Calculations on SrCoSi (P4/nmm) with r2SCAN, from the Fermi surface yield an average plasma frequency of 3.29 eV.
Calculations on spinel magnesium orthogermanate with DFT-HSE06 yield an atomic volume of 10.0 Å^3/atom. In the lab, Mg2GeO4 (Fd-3m) shows a volume of 10.01 Å³/atom (diffraction).
With G₀W₀@r2SCAN, we obtain for In$_{3}$SbTe$_{2}$ (IST) (Immm) a quasiparticle band narrowing at the Fermi energy (G₀W₀ on top of r²SCAN) of 0.00 %, an occupied bandwidth from G₀W₀ on top of r²SCAN of 7.04 eV and a G0W0 quasiparticle weight at the Fermi level (r2SCAN starting point) of 0.746.
Calculations on Sr3InIrO6 (R-3c) (gap: G0W0, wavelength: 248, period: 100, width: 30, height: 150) with Meep, on r2SCAN with the gap of G₀W₀@r2SCAN yield a wire grid polarizer contrast ratio at 248 nm of 7.1 dB and a transmission of the wire grid at 248 nm of 75 %.